DFT results

DFT (r2SCAN) run on B6P3NSb2 (space group P3m1) finished: ρ_calc = 4.448 g/cm3, average nearest-neighbour interatomic distance = 1.919 Å, a = 3.319 Å, cell length c = 16.25 Å, mean N-site bond distance (CN = 4) = 1.867 Å
hybrid DFT (HSE06) run on cubic hafnium(IV) nitride (space group I-43d), biaxial ε∥ = -1.5%, (110) plane finished: computed band gap = 1.9 eV [lab value: unstrained Hf3N4 (I-43d): band gap = 2.05 eV (soft X-ray absorption and emission spectroscopy)]
DFT-PBEsol run on Ag2Zn5Al (space group I4/mmm), I4mm symmetry prior to optimization finished: mean atomic volume = 15 A^3/atom
DFT-PBEsol run on ZrMnGaC (space group P-6m2) finished: density of states within about 0.2 eV of the Fermi energy = 0.602 states/eV per atom, spin polarization ratio near the Fermi energy = -21.93 %, largest local magnetic moment (spin contribution) = 1.378 μB